Relaxed structures from a DFT study of interstitial Ag in PbSe (Fm-3m)

They can include metastable forms and reference structures, such as a clean host or a free molecule. Learned potentials proposed many of the starting structures, and made any amorphous part.

A periodic cell (AgPb27Se27, charge +1), relaxed in r2SCAN+rVV10:
55
Lattice="9.2109 0 -9.2109 0 9.2109 -9.2109 9.2109 9.2109 0" pbc="T T T"
Se 9.209 9.204 -15.353
Pb 9.218 12.27 -15.357
Se 12.272 12.259 -15.368
Se 15.37 15.358 -15.369
Pb 15.354 18.409 -15.358
Ag 13.805 13.835 -13.808
Se 9.261 6.145 -12.281
Se 12.28 9.143 -12.279
Pb 9.214 9.211 -12.286
Pb 15.362 9.215 -12.273
Se 6.151 9.272 -12.273
Se 9.16 12.277 -12.281
Se 15.366 12.257 -12.273
Pb 9.215 15.357 -12.267
Se 12.261 15.368 -12.258
Pb 12.276 18.414 -12.281
Pb 6.325 6.331 -12.1
Pb 12.102 12.095 -12.104
Se 12.282 6.145 -9.259
Se 6.142 12.276 -9.26
Pb 9.214 0.005 -9.211
Se 9.211 3.073 -9.212
Se 6.143 6.145 -9.166
Pb 9.211 6.132 -9.211
Se 3.071 9.206 -9.215
Pb 6.138 9.211 -9.207
Se 9.213 9.209 -9.212
Pb 12.285 9.209 -9.215
Se 15.357 9.206 -9.21
Pb 3.069 12.273 -9.207
Pb 9.21 12.279 -9.21
Se 12.281 12.275 -9.16
Pb 15.356 12.271 -9.221
Pb 6.157 15.354 -9.207
Se 9.212 15.36 -9.213
Pb 12.266 15.354 -9.215
Pb 12.097 6.327 -6.327
Pb 6.309 12.099 -6.308
Se 6.152 3.047 -6.151
Se 12.274 9.272 -6.151
Pb 9.203 15.352 -6.158
Pb 3.104 3.108 -6.105
Pb 6.112 6.105 -6.116
Se 9.165 6.144 -6.142
Se 3.068 6.156 -6.145
Se 6.144 9.14 -6.144
Pb 3.062 9.213 -6.15
Pb 9.206 9.21 -6.139
Se 9.263 12.275 -6.142
Se 3.063 3.052 -3.063
Pb 6.106 3.107 -3.102
Pb 3.097 6.106 -3.1
Se 6.145 6.154 -3.068
Se 9.215 9.207 -3.068
Pb 9.204 12.273 -3.069

A periodic cell (AgPb27Se27, atomic moments summing to 0.4 μB), relaxed in r2SCAN+rVV10:
55
Lattice="9.2109 0 -9.2109 0 9.2109 -9.2109 9.2109 9.2109 0" pbc="T T T"
Se 12.258 12.228 -15.378
Se 15.407 15.355 -15.414
Pb 18.417 15.366 -15.367
Pb 15.36 18.39 -15.366
Se 9.212 9.225 -15.346
Ag 13.819 13.857 -13.808
Pb 9.205 3.066 -12.271
Se 9.261 6.144 -12.283
Pb 9.213 9.201 -12.284
Se 12.282 9.154 -12.28
Se 6.146 9.268 -12.276
Se 15.379 12.223 -12.259
Se 9.163 12.272 -12.279
Pb 12.267 18.393 -12.274
Se 12.218 15.36 -12.225
Pb 6.346 6.324 -12.08
Pb 12.104 12.106 -12.106
Se 12.285 6.145 -9.258
Se 6.144 12.272 -9.258
Pb 9.212 0.005 -9.211
Pb 6.154 3.066 -9.221
Se 9.213 3.081 -9.212
Pb 12.277 3.069 -9.209
Se 6.14 6.145 -9.163
Pb 9.213 6.148 -9.211
Se 3.077 9.228 -9.209
Pb 6.14 9.204 -9.209
Se 9.214 9.235 -9.21
Pb 12.282 9.2 -9.219
Se 15.353 9.225 -9.213
Pb 9.21 12.288 -9.207
Se 12.279 12.271 -9.165
Pb 6.158 15.366 -9.211
Se 9.212 15.366 -9.211
Pb 12.267 15.367 -9.216
Pb 12.082 6.318 -6.341
Pb 6.316 12.11 -6.316
Pb 3.059 9.199 -6.153
Se 6.146 3.028 -6.149
Pb 3.106 3.11 -6.103
Pb 9.214 3.068 -6.149
Se 3.072 6.142 -6.138
Pb 6.111 6.1 -6.111
Se 9.163 6.144 -6.138
Se 6.141 9.154 -6.141
Pb 9.202 9.203 -6.142
Se 12.276 9.267 -6.147
Se 9.258 12.271 -6.142
Se 3.062 3.031 -3.065
Pb 6.104 3.111 -3.106
Pb 3.1 6.099 -3.1
Se 6.136 6.142 -3.075
Pb 9.21 6.157 -3.055
Pb 6.148 9.2 -3.065
Se 9.21 9.226 -3.071

A periodic cell (AgPb27Se27, charge +1), relaxed in r2SCAN+rVV10:
55
Lattice="9.2109 0 -9.2109 0 9.2109 -9.2109 9.2109 9.2109 0" pbc="T T T"
Pb 9.279 9.242 -18.372
Pb 12.318 12.286 -18.383
Se 9.198 9.17 -15.366
Se 12.309 12.28 -15.367
Se 15.33 15.372 -15.357
Pb 6.195 9.225 -15.288
Pb 12.333 9.239 -15.292
Pb 12.334 15.374 -15.283
Pb 9.399 12.15 -15.171
Se 9.193 6.149 -12.324
Se 6.112 9.219 -12.304
Se 12.256 9.22 -12.3
Se 9.187 12.286 -12.257
Se 15.318 12.279 -12.335
Se 12.258 15.354 -12.298
Pb 9.272 3.086 -12.233
Pb 6.198 6.162 -12.235
Pb 12.331 6.165 -12.219
Pb 3.124 9.224 -12.224
Pb 9.269 9.241 -12.225
Pb 6.174 12.28 -12.244
Pb 12.309 12.306 -12.244
Pb 9.28 15.38 -12.229
Pb 15.193 12.054 -9.382
Se 9.199 3.074 -9.252
Se 6.078 6.201 -9.281
Pb 9.452 6.338 -9.304
Pb 3.123 6.168 -9.151
Se 12.323 6.158 -9.231
Se 15.317 9.149 -9.244
Se 3.043 9.229 -9.233
Pb 6.185 9.221 -9.17
Se 9.192 9.29 -9.231
Se 6.114 12.28 -9.232
Se 12.227 12.288 -9.236
Se 9.201 15.392 -9.239
Pb 12.325 9.225 -9.145
Pb 9.23 12.336 -9.145
Pb 6.233 15.318 -9.118
Ag 7.582 4.642 -7.706
Se 3.029 6.144 -6.154
Se 9.194 6.178 -6.154
Se 12.263 9.214 -6.162
Se 6.116 9.285 -6.155
Se 6.091 3.038 -6.135
Pb 3.12 3.08 -6.08
Pb 0.052 6.127 -6.094
Pb 9.285 9.234 -6.073
Pb 6.21 12.329 -6.127
Se 9.198 12.276 -6.148
Pb 6.019 6.361 -5.881
Se 3.051 3.074 -3.084
Se 9.184 9.218 -3.087
Se 6.112 6.151 -3.015
Pb 6.203 9.223 -3.024

A periodic cell (AgPb27Se27, charge +1), relaxed in r2SCAN+rVV10 with forces of up to 0.14 eV/Å left:
55
Lattice="9.2109 0 -9.2109 0 9.2109 -9.2109 9.2109 9.2109 0" pbc="T T T"
Pb 15.33 12.288 -15.359
Se 9.279 9.379 -15.319
Se 12.374 12.369 -15.281
Se 15.378 15.38 -15.275
Ag 10.604 7.607 -13.902
Pb 9.209 3.081 -12.281
Pb 6.15 6.153 -12.266
Pb 15.339 9.241 -12.281
Pb 12.3 12.267 -12.281
Se 12.363 9.21 -12.219
Se 6.184 9.258 -12.199
Se 15.442 12.327 -12.206
Se 9.307 12.367 -12.211
Se 12.377 15.335 -12.202
Se 9.3 6.122 -12.138
Pb 9.056 9.43 -12.108
Pb 9.217 0.03 -9.216
Pb 6.145 3.084 -9.226
Pb 3.095 6.144 -9.234
Pb 9.204 6.156 -9.2
Pb 15.338 6.165 -9.238
Pb 6.146 9.239 -9.218
Pb 12.3 9.237 -9.243
Se 3.172 9.252 -9.184
Pb 9.215 12.29 -9.246
Se 9.31 15.376 -9.208
Se 9.307 3.103 -9.143
Se 6.231 6.178 -9.128
Se 12.383 6.179 -9.108
Se 9.31 9.25 -9.118
Se 15.45 9.246 -9.132
Se 6.236 12.324 -9.127
Se 12.381 12.324 -9.135
Pb 9.008 15.109 -6.38
Pb 3.224 9.394 -6.298
Pb 3.084 3.089 -6.16
Pb 9.201 3.143 -6.163
Pb 6.149 6.163 -6.156
Pb 6.16 0.036 -6.149
Se 6.221 3.114 -6.067
Se 3.212 6.164 -6.07
Se 9.294 6.202 -6.071
Pb 12.261 6.19 -6.134
Pb 9.227 9.203 -6.132
Se 6.248 9.25 -6.065
Se 12.379 9.267 -6.084
Se 9.288 12.251 -6.087
Pb 6.138 3.091 -3.083
Pb 9.225 6.192 -3.101
Pb 12.263 9.182 -3.111
Se 3.171 3.027 -2.995
Se 6.258 6.178 -2.993
Se 9.301 9.249 -2.998
Pb 3.23 5.998 -2.929
Pb 3.067 3.084 -0.022

A periodic cell (AgPb27Se27, atomic moments summing to 0.4 μB), relaxed in r2SCAN+rVV10:
55
Lattice="9.2109 0 -9.2109 0 9.2109 -9.2109 9.2109 9.2109 0" pbc="T T T"
Pb 9.21 9.217 -18.4
Se 9.326 9.205 -15.393
Pb 9.193 6.175 -15.349
Se 12.337 12.296 -15.301
Se 15.363 15.301 -15.304
Ag 7.706 10.577 -13.785
Pb 12.271 6.145 -12.279
Pb 6.108 6.175 -12.259
Pb 15.376 9.253 -12.283
Pb 12.241 12.303 -12.276
Pb 18.355 12.266 -12.313
Se 9.238 6.119 -12.219
Pb 3.055 9.216 -12.241
Se 12.347 9.226 -12.233
Se 9.237 12.345 -12.223
Se 15.35 12.332 -12.216
Se 12.298 15.359 -12.232
Se 6.072 9.222 -12.145
Pb 9.443 9.022 -12.009
Se 9.229 3.102 -9.219
Pb 12.248 3.065 -9.212
Se 6.157 6.129 -9.155
Pb 9.174 6.143 -9.188
Se 12.294 6.129 -9.159
Pb 15.323 6.135 -9.209
Se 3.083 9.207 -9.164
Pb 6.107 9.199 -9.175
Pb 12.272 9.211 -9.187
Se 15.368 9.21 -9.21
Pb 9.179 12.3 -9.213
Se 12.299 12.283 -9.159
Pb 15.311 12.29 -9.202
Se 9.227 15.356 -9.16
Pb 12.254 15.355 -9.204
Se 9.223 9.219 -9.11
Se 6.153 12.294 -9.123
Pb 9.327 3.233 -6.298
Pb 15.126 9.026 -6.332
Se 6.158 3.117 -6.087
Se 3.093 6.134 -6.089
Pb 6.11 6.135 -6.135
Pb 12.247 6.136 -6.132
Se 9.236 6.2 -6.095
Pb 3.076 9.202 -6.136
Se 6.173 9.206 -6.077
Se 12.244 9.213 -6.087
Pb 9.172 9.254 -6.081
Pb 6.135 12.237 -6.113
Se 9.245 12.327 -6.106
Pb 12.253 12.294 -6.146
Pb 9.188 6.163 -3.057
Se 3.028 3.103 -3.017
Se 6.152 6.203 -3.017
Se 9.216 9.251 -3.034
Pb 5.963 3.221 -2.929

A periodic cell (AgPb64Se64, atomic moments summing to 0.4 μB), relaxed in r2SCAN+rVV10:
129
Lattice="-12.2813 0 12.2813 0 12.2813 12.2813 -12.2813 12.2813 0" pbc="T T T"
Pb -0.003 0.002 0.002
Pb -3.069 3.07 0.001
Pb -3.069 0.002 3.068
Pb -6.133 3.072 3.072
Se -3.068 3.065 3.068
Pb -0.001 3.07 3.069
Pb -9.202 6.145 3.099
Se -6.139 6.137 3.076
Pb -3.073 6.13 3.074
Pb -12.277 9.218 3.075
Se -9.209 9.207 3.084
Pb -6.149 9.201 3.104
Se -12.285 12.283 3.067
Pb -9.219 12.275 3.074
Pb -9.205 3.097 6.147
Se -6.139 3.069 6.138
Pb -3.074 3.071 6.133
Pb -12.253 6.144 6.149
Se -9.206 6.141 6.145
Pb -6.133 6.119 6.13
Se -3.079 6.137 6.139
Se -12.268 9.207 6.142
Pb -9.226 9.218 6.126
Se -6.147 9.191 6.144
Pb -3.106 9.201 6.149
Pb -6.151 12.245 6.147
Se -15.352 12.28 6.142
Pb -12.278 12.275 6.133
Se -9.215 12.266 6.137
Se -12.282 15.346 6.142
Pb -9.217 15.348 6.135
Pb -12.279 18.413 6.138
Pb -12.279 3.072 9.218
Se -9.214 3.07 9.213
Pb -6.15 3.098 9.202
Se -12.275 6.137 9.213
Pb -9.221 6.119 9.218
Se -6.147 6.14 9.204
Pb -3.101 6.144 9.201
Se -15.299 9.216 9.219
Pb -12.248 9.202 9.203
Se -9.207 9.192 9.205
Pb -6.129 9.216 9.222
Se -3.086 9.206 9.21
Pb -0.004 9.216 9.219
Pb -9.205 12.245 9.201
Se -18.416 12.322 9.218
Pb -15.325 12.307 9.21
Se -12.277 12.273 9.209
Se -6.139 12.266 9.213
Pb -3.076 12.274 9.217
Pb -12.306 15.324 9.21
Se -9.224 15.291 9.22
Pb -6.14 15.348 9.211
Se -15.359 15.353 9.211
Se -12.332 18.413 9.222
Pb -18.224 9.398 9.408
Pb -9.391 18.234 9.388
Pb -9.203 9.201 12.246
Se -12.284 3.065 12.283
Pb -9.219 3.072 12.277
Se -15.352 6.144 12.281
Pb -12.277 6.13 12.278
Se -9.212 6.138 12.273
Pb -6.15 6.145 12.251
Se -18.414 9.216 12.333
Pb -15.325 9.21 12.308
Se -12.277 9.207 12.277
Se -6.143 9.206 12.267
Pb -3.075 9.218 12.277
Se -21.491 12.281 12.282
Pb -18.423 12.307 12.308
Se -15.351 12.283 12.282
Pb -12.285 12.285 12.284
Se -9.21 12.273 12.274
Pb -6.134 12.274 12.275
Se -3.068 12.283 12.284
Pb -15.347 15.349 12.287
Se -12.282 15.348 12.281
Pb -9.211 15.324 12.303
Se -6.143 15.347 12.28
Se -18.422 15.353 12.274
Se -15.358 18.423 12.275
Pb -12.308 18.418 12.308
Se -9.223 18.414 12.331
Pb -6.138 18.413 12.277
Se -12.286 21.487 12.285
Pb -9.22 21.496 12.283
Pb -12.307 9.21 15.326
Se -9.219 9.215 15.298
Pb -6.132 9.214 15.349
Pb -15.349 12.284 15.348
Se -12.283 12.283 15.35
Pb -9.212 12.306 15.323
Se -6.144 12.28 15.349
Pb -18.422 15.324 15.327
Pb -12.286 15.349 15.347
Se -18.41 18.412 15.301
Pb -15.325 18.418 15.325
Se -15.348 21.487 15.347
Se -12.281 6.144 15.352
Se -15.356 9.207 15.356
Se -18.424 12.273 15.356
Se -21.491 15.346 15.351
Se -15.352 15.348 15.351
Se -9.211 15.353 15.357
Pb -21.494 18.413 15.355
Se -12.275 18.423 15.357
Pb -9.409 9.396 18.224
Pb -18.245 18.236 18.244
Se -12.335 9.214 18.413
Se -15.359 12.273 18.422
Pb -12.31 12.306 18.421
Se -9.22 12.322 18.413
Se -18.414 15.291 18.409
Pb -15.33 15.325 18.422
Se -12.277 15.353 18.422
Se -21.523 18.377 18.392
Se -15.302 18.414 18.409
Se -18.372 21.521 18.375
Pb -15.35 21.496 18.413
Pb -18.416 24.551 18.412
Ag -19.958 19.993 19.96
Se -12.284 12.28 21.489
Se -15.353 15.347 21.49
Se -18.392 18.38 21.52
Pb -15.355 18.413 21.494
Se -21.542 21.522 21.542
Pb -21.503 24.552 21.499

A periodic cell (AgPb64Se64, charge +1), relaxed in r2SCAN+rVV10:
129
Lattice="-12.2813 0 12.2813 0 12.2813 12.2813 -12.2813 12.2813 0" pbc="T T T"
Pb 0.001 0 -0.001
Pb -6.134 6.134 -0.001
Pb -9.218 9.217 0
Pb -3.072 -0.001 3.071
Pb -6.136 3.07 3.071
Se -3.07 3.07 3.069
Pb -9.207 6.143 3.109
Se -6.14 6.14 3.074
Pb -3.07 6.136 3.068
Pb -12.282 9.215 3.07
Se -9.212 9.21 3.077
Pb -6.144 9.206 3.109
Se -12.282 12.282 3.07
Pb -9.216 12.281 3.069
Pb -9.208 3.109 6.143
Se -6.141 3.072 6.141
Pb -3.072 3.069 6.135
Pb -12.244 6.144 6.145
Pb -6.133 6.13 6.131
Se -3.075 6.14 6.139
Pb -0.001 6.133 6.133
Se -12.276 9.211 6.14
Pb -9.221 9.219 6.132
Pb -3.111 9.206 6.143
Pb -6.146 12.241 6.145
Se -15.353 12.28 6.14
Pb -12.283 12.28 6.136
Se -9.212 12.276 6.14
Se -12.282 15.352 6.141
Pb -9.219 15.351 6.133
Se -9.199 6.149 6.153
Se -6.152 9.197 6.152
Pb -9.219 0 9.217
Pb -12.281 3.07 9.215
Se -9.211 3.074 9.21
Pb -6.144 3.108 9.207
Pb -15.352 6.134 9.217
Se -12.277 6.14 9.211
Pb -9.22 6.131 9.218
Pb -3.109 6.143 9.207
Se -6.154 6.15 9.197
Se -15.301 9.225 9.224
Pb -12.242 9.207 9.207
Se -9.201 9.198 9.2
Pb -6.133 9.22 9.219
Se -3.078 9.211 9.211
Pb -0.002 9.218 9.217
Pb -9.207 12.24 9.206
Se -18.408 12.331 9.224
Pb -15.314 12.317 9.208
Se -12.273 12.273 9.21
Se -6.141 12.276 9.211
Pb -3.071 12.281 9.214
Pb -12.318 15.314 9.21
Se -9.225 15.297 9.224
Se -15.36 15.359 9.209
Pb -6.134 15.351 9.218
Se -12.332 18.408 9.224
Pb -18.229 9.398 9.403
Pb -9.397 18.233 9.397
Pb -6.145 6.144 12.244
Pb -9.208 9.207 12.24
Pb -15.354 3.074 12.279
Se -12.283 3.07 12.281
Pb -9.217 3.07 12.28
Se -15.355 6.141 12.278
Pb -12.283 6.136 12.281
Se -9.212 6.141 12.276
Se -18.408 9.224 12.332
Pb -15.316 9.207 12.316
Se -12.274 9.209 12.273
Se -6.141 9.211 12.275
Pb -3.072 9.215 12.28
Se -21.492 12.28 12.28
Pb -18.424 12.317 12.319
Se -15.351 12.281 12.282
Pb -12.282 12.282 12.282
Se -9.21 12.273 12.272
Pb -6.138 12.281 12.281
Se -3.071 12.282 12.281
Pb -9.21 15.314 12.317
Se -18.424 15.359 12.273
Pb -15.351 15.351 12.281
Se -12.282 15.351 12.282
Se -6.142 15.353 12.28
Se -15.362 18.424 12.271
Pb -12.319 18.422 12.318
Se -9.225 18.408 12.331
Se -12.282 21.491 12.281
Pb -12.318 9.207 15.315
Se -9.225 9.225 15.3
Pb -9.209 12.318 15.312
Pb -18.423 15.314 15.316
Se -18.409 18.408 15.301
Pb -15.316 18.422 15.315
Pb -12.28 3.073 15.352
Se -12.279 6.141 15.354
Pb -9.218 6.134 15.351
Se -15.359 9.209 15.358
Pb -6.134 9.217 15.351
Se -18.423 12.272 15.36
Pb -15.35 12.281 15.35
Se -12.282 12.281 15.351
Se -6.141 12.28 15.351
Se -21.492 15.353 15.352
Se -15.351 15.351 15.35
Pb -12.282 15.35 15.35
Se -9.21 15.359 15.359
Se -12.272 18.423 15.361
Se -15.352 21.491 15.351
Pb -9.406 9.399 18.226
Pb -18.239 18.235 18.239
Se -12.333 9.224 18.408
Se -15.361 12.272 18.423
Pb -12.32 12.317 18.423
Se -9.226 12.331 18.407
Pb -6.135 12.279 18.414
Se -18.409 15.297 18.408
Pb -15.317 15.314 18.423
Se -12.274 15.359 18.423
Se -21.518 18.394 18.395
Se -15.302 18.408 18.408
Se -18.394 21.519 18.393
Pb -15.353 21.498 18.414
Ag -19.963 19.972 19.959
Se -12.281 12.28 21.492
Se -15.352 15.353 21.491
Se -18.397 18.394 21.516
Se -21.523 21.522 21.522

A periodic cell (AgPb64Se64, charge +1), relaxed in r2SCAN+rVV10:
129
Lattice="-12.2813 0 12.2813 0 12.2813 12.2813 -12.2813 12.2813 0" pbc="T T T"
Pb -9.199 9.208 0.009
Se -3.035 3.051 3.043
Se -6.174 6.179 3.03
Pb -9.2 6.142 3.081
Pb -12.266 9.209 3.07
Se -9.2 9.209 3.075
Pb -15.331 12.284 3.077
Se -12.275 12.284 3.076
Ag -4.643 4.604 4.589
Se -12.282 9.205 6.142
Pb -9.231 9.245 6.148
Pb -12.239 12.251 6.149
Se -9.198 12.288 6.142
Se -6.168 3.04 6.18
Pb -9.196 3.067 6.155
Se -9.253 6.152 6.157
Se -3.045 6.164 6.159
Se -6.146 9.263 6.156
Se -15.334 12.24 6.153
Pb -18.409 12.28 6.155
Se -12.223 15.339 6.155
Pb -6.314 6.335 6.348
Pb -15.158 15.185 6.325
Pb -12.269 3.06 9.22
Se -9.202 3.071 9.214
Se -12.289 6.137 9.202
Pb -18.42 9.207 9.222
Se -15.349 9.205 9.206
Pb -12.27 9.213 9.22
Se -9.207 9.21 9.214
Se -3.066 9.209 9.213
Pb -21.48 12.278 9.221
Se -18.413 12.282 9.214
Pb -15.341 12.25 9.247
Se -12.276 12.28 9.215
Pb -9.206 12.277 9.222
Se -6.132 12.288 9.206
Pb -18.416 15.344 9.223
Pb -12.241 15.352 9.249
Se -9.2 15.352 9.207
Pb -15.34 18.426 9.222
Se -12.284 18.42 9.208
Pb -12.271 21.489 9.219
Pb -9.239 6.14 9.252
Se -6.155 6.154 9.266
Pb -6.132 9.247 9.253
Se -15.336 15.339 9.262
Se -15.334 6.152 12.237
Se -6.149 15.336 12.229
Pb -15.333 3.069 12.291
Se -12.277 3.072 12.286
Pb -18.409 6.142 12.286
Pb -12.241 6.141 12.254
Se -9.2 6.137 12.292
Se -18.416 9.208 12.288
Pb -15.342 9.244 12.259
Se -12.276 9.211 12.284
Pb -9.206 9.214 12.284
Se -6.134 9.202 12.29
Pb -6.131 12.243 12.255
Pb -24.55 12.28 12.29
Se -21.487 12.279 12.285
Pb -18.419 12.279 12.294
Se -15.348 12.29 12.289
Pb -12.268 12.278 12.285
Se -9.207 12.279 12.283
Se -3.064 12.284 12.287
Pb -21.48 15.343 12.291
Se -18.415 15.35 12.289
Pb -15.346 15.36 12.324
Se -12.284 15.353 12.29
Pb -9.236 15.353 12.255
Pb -18.404 18.415 12.327
Se -15.345 18.421 12.283
Pb -12.271 18.43 12.29
Se -9.202 18.421 12.289
Pb -15.333 21.493 12.293
Se -12.275 21.493 12.284
Pb -15.149 6.325 15.182
Pb -6.329 15.145 15.155
Se -12.225 6.155 15.336
Se -15.334 9.262 15.343
Se -6.147 12.229 15.341
Pb -18.422 15.34 15.346
Se -9.258 15.338 15.341
Se -12.285 18.424 15.35
Pb -18.409 9.213 15.358
Pb -12.239 9.246 15.359
Se -9.199 9.203 15.357
Pb -9.232 12.245 15.36
Pb -21.474 12.28 15.353
Se -18.415 12.29 15.354
Pb -15.343 12.318 15.365
Se -12.282 12.29 15.358
Pb -24.547 15.346 15.355
Se -21.482 15.35 15.357
Se -15.358 15.366 15.369
Pb -12.308 15.359 15.364
Pb -21.446 18.415 15.368
Se -18.409 18.412 15.361
Pb -15.331 18.436 15.352
Pb -18.404 21.455 15.365
Se -15.343 21.493 15.356
Pb -15.332 9.216 18.436
Se -12.275 9.209 18.424
Pb -18.402 12.32 18.425
Se -15.344 12.284 18.424
Pb -12.265 12.282 18.44
Se -9.2 12.282 18.426
Pb -15.319 15.339 18.448
Pb -21.444 15.358 18.426
Se -18.4 15.364 18.411
Se -12.277 15.353 18.423
Pb -24.546 18.426 18.432
Se -21.485 18.42 18.427
Pb -18.416 18.434 18.437
Se -15.356 18.411 18.413
Pb -12.302 18.417 18.422
Pb -21.477 21.491 18.438
Se -18.414 21.488 18.428
Pb -15.343 21.464 18.425
Pb -15.331 12.283 21.502
Se -12.274 12.279 21.497
Pb -18.406 15.358 21.46
Se -15.347 15.352 21.493
Pb -21.482 18.428 21.5
Se -18.423 18.422 21.484
Pb -15.35 18.416 21.47
Se -21.487 21.492 21.496

A periodic cell (AgPb27Se27, charge +1), relaxed in HSE06:
55
Lattice="9.2109 0 -9.2109 0 9.2109 -9.2109 9.2109 9.2109 0" pbc="T T T"
Se 12.262 12.25 -15.374
Pb 9.216 12.267 -15.358
Se 15.382 15.367 -15.38
Pb 15.358 18.414 -15.362
Se 9.21 9.207 -15.349
Ag 13.807 13.836 -13.81
Se 9.25 6.146 -12.274
Pb 9.214 9.21 -12.279
Se 12.276 9.154 -12.275
Se 6.154 9.262 -12.269
Se 15.374 12.249 -12.264
Se 9.171 12.274 -12.275
Pb 9.215 15.361 -12.268
Pb 12.272 18.415 -12.275
Se 12.252 15.376 -12.249
Pb 6.337 6.342 -12.09
Pb 12.09 12.086 -12.091
Se 6.148 12.273 -9.252
Se 9.211 3.078 -9.211
Se 6.151 6.146 -9.175
Pb 9.21 6.14 -9.212
Se 12.275 6.146 -9.249
Se 3.076 9.207 -9.213
Pb 6.144 9.21 -9.208
Se 9.213 9.21 -9.211
Pb 12.278 9.21 -9.215
Se 15.351 9.207 -9.21
Pb 3.067 12.269 -9.205
Pb 9.21 12.268 -9.21
Se 12.275 12.272 -9.172
Pb 15.356 12.268 -9.218
Pb 6.156 15.359 -9.207
Se 9.212 15.35 -9.211
Pb 12.267 15.358 -9.217
Pb 12.086 6.339 -6.339
Pb 6.325 12.09 -6.323
Se 9.174 6.145 -6.15
Pb 3.058 9.212 -6.154
Se 12.27 9.262 -6.154
Pb 9.204 15.357 -6.156
Pb 3.099 3.101 -6.113
Se 6.147 3.052 -6.146
Se 3.07 6.149 -6.141
Pb 6.115 6.109 -6.117
Se 6.148 9.151 -6.148
Pb 9.207 9.209 -6.146
Se 9.253 12.273 -6.148
Se 3.067 3.056 -3.067
Pb 6.113 3.101 -3.099
Pb 3.094 6.113 -3.097
Se 6.142 6.148 -3.069
Pb 6.154 9.213 -3.058
Se 9.214 9.208 -3.075
Pb 9.203 12.268 -3.067
Pb 0.002 0.005 -0.001

A periodic cell (AgPb27Se27, net moment 1 μB), relaxed in HSE06:
55
Lattice="9.2109 0 -9.2109 0 9.2109 -9.2109 9.2109 9.2109 0" pbc="T T T"
Pb 12.288 12.279 -18.406
Se 9.208 9.223 -15.351
Se 12.263 12.234 -15.368
Se 15.405 15.353 -15.407
Pb 15.35 18.384 -15.36
Pb 9.224 12.279 -15.344
Ag 13.819 13.865 -13.806
Se 9.253 6.155 -12.279
Pb 9.208 9.214 -12.282
Se 12.272 9.163 -12.268
Se 6.15 9.254 -12.271
Se 15.368 12.228 -12.264
Se 9.172 12.267 -12.271
Pb 18.405 12.276 -12.282
Pb 9.221 15.358 -12.263
Pb 12.273 18.382 -12.284
Se 12.225 15.357 -12.227
Pb 6.352 6.333 -12.07
Pb 12.09 12.104 -12.095
Se 12.28 6.157 -9.253
Se 6.155 12.266 -9.251
Se 9.211 3.08 -9.208
Se 6.144 6.154 -9.171
Pb 9.21 6.155 -9.211
Se 3.073 9.222 -9.215
Pb 6.141 9.21 -9.214
Se 9.215 9.239 -9.207
Pb 12.281 9.213 -9.213
Se 15.355 9.224 -9.209
Pb 9.216 12.292 -9.213
Se 12.271 12.265 -9.177
Pb 15.349 12.277 -9.228
Pb 6.162 15.36 -9.202
Se 9.213 15.367 -9.21
Pb 12.265 15.355 -9.223
Pb 12.075 6.324 -6.346
Pb 6.322 12.107 -6.326
Se 6.154 9.161 -6.152
Se 12.27 9.253 -6.152
Se 9.249 12.265 -6.155
Pb 9.2 15.358 -6.159
Se 6.145 3.032 -6.144
Pb 3.101 3.1 -6.115
Se 3.079 6.136 -6.133
Pb 6.111 6.103 -6.115
Se 9.169 6.154 -6.144
Pb 3.063 9.208 -6.149
Pb 9.209 9.209 -6.142
Se 3.07 3.032 -3.07
Pb 6.117 3.099 -3.101
Pb 3.098 6.104 -3.102
Se 6.13 6.134 -3.083
Pb 6.145 9.209 -3.067
Se 9.214 9.222 -3.068
Pb 9.209 9.207 -0.003

A periodic cell (AgPb27Se27, charge +1), relaxed in DD-RSH-CAM:
55
Lattice="9.2109 0 -9.2109 0 9.2109 -9.2109 9.2109 9.2109 0" pbc="T T T"
Se 12.254 12.241 -15.383
Pb 9.214 12.267 -15.359
Se 15.391 15.375 -15.389
Pb 15.359 18.415 -15.362
Se 9.209 9.206 -15.349
Ag 13.808 13.837 -13.81
Se 9.252 6.146 -12.274
Pb 9.214 9.21 -12.279
Se 12.276 9.152 -12.275
Se 6.154 9.264 -12.269
Se 15.383 12.24 -12.256
Se 9.169 12.274 -12.276
Pb 9.213 15.362 -12.267
Pb 12.272 18.416 -12.275
Se 12.242 15.385 -12.24
Pb 6.337 6.341 -12.09
Pb 12.091 12.086 -12.093
Se 12.275 6.146 -9.251
Se 6.148 12.274 -9.253
Se 9.211 3.078 -9.211
Se 6.15 6.146 -9.174
Pb 9.21 6.14 -9.212
Se 3.076 9.207 -9.214
Pb 6.144 9.21 -9.208
Se 9.213 9.21 -9.211
Pb 12.278 9.21 -9.215
Se 15.351 9.207 -9.21
Pb 3.066 12.268 -9.207
Pb 9.21 12.268 -9.21
Se 12.275 12.273 -9.171
Pb 15.357 12.267 -9.216
Pb 6.157 15.36 -9.209
Se 9.212 15.351 -9.211
Pb 12.267 15.358 -9.215
Pb 12.086 6.338 -6.338
Pb 6.323 12.091 -6.322
Pb 3.058 9.21 -6.154
Se 12.27 9.264 -6.154
Pb 9.206 15.358 -6.156
Pb 3.1 3.101 -6.113
Se 6.146 3.052 -6.146
Se 3.07 6.149 -6.141
Pb 6.114 6.108 -6.117
Se 9.172 6.145 -6.15
Se 6.148 9.148 -6.148
Pb 9.207 9.209 -6.146
Se 9.254 12.273 -6.148
Se 3.067 3.056 -3.067
Pb 6.113 3.102 -3.099
Pb 3.095 6.112 -3.097
Se 6.142 6.148 -3.069
Pb 6.155 9.211 -3.058
Se 9.214 9.208 -3.074
Pb 9.205 12.268 -3.067
Pb 0.002 0.005 -0.001
